DFT (r2SCAN) run on rock-salt CrN [Fm-3m] (remark: not the ground state) finished: density of electronic states g(E) within roughly 0.2 eV on either side of the Fermi level = 0.296 states/eV per atom, average vF = 2.770 10⁵ m/s, spin polarization near EF = 72.94 %, maximum local spin moment = 2.874 μ_B [observed: ordered moment = 2.4 μB (for Cr, in the orthorhombic phase below the Néel point, by neutron diffraction)]
DFT (LDA) run on B1 CdO (remark: doubtful) finished: density of electronic states g(E) within roughly 0.4 eV on either side of the Fermi level = 0.052 states/eV per atom
PET-MAD-S 1.6 (machine-learned potential) run on HfZrN2 [P4/mmm], -3% biaxial strain in the (001) plane finished: atomic volume = 11.3 A^3/atom
DFT (PBE) run on BCT-ZnO, +1% biaxial strain in the (001) plane, other dimensions held (remark: without LO-TO splitting) finished: highest phonon wavenumber at q = 0 (without LO–TO splitting) = 538 cm^-1 [observed: unstrained ZnO (P63mc): highest zone-centre phonon = 551.7 cm⁻¹ (single crystal, 10 K, inelastic neutron scattering)]